1. MnTlF3 [Pm-3m], -2% [001] uniaxial strain: DFT (PBEsol) maximum local spin moment 4.472 Bohr magnetons, magnetocrystalline anisotropy energy E_MCA (positive favors an easy axis) 0.002 meV per atom, K_MCA (> 0 for an easy axis) 0.021 MJ/m³, orbital contribution to the magnetic moment of the most magnetic element -0.001 Bohr magnetons, strain energy 1.877 meV per atom, longitudinal stress in uniaxial tension (+) or compression (−) -1.829 GPa; vs observed: unstrained MnTlF3 (Pm-3m): ordered moment 4.9 μB (for Mn, neutron powder diffraction)
2. PbCo7 [I4/mmm]: DFT (r2SCAN) calculated E_gap 0.00 eV
3. Sc2Se3 [Pnma]: r2SCAN+rVV10 photon energy at which the absorption coefficient reaches 10 μm⁻¹ 1.713 eV, reflectance (589 nm) 35.69 %, refractive index at 589 nm 3.851, imaginary part of the refractive index at 193 nm 1.695
4. Cu3AlPt2TaTi [Pmm2], biaxial ε∥ = -1%, (001) plane: EAM (force field) (remark: doubtful: it relaxed to a cell whose proportions differ from the given one's by over 8%) strain energy 1.229 meV per atom, ⟨σ∥⟩ (tension positive) -1.415 GPa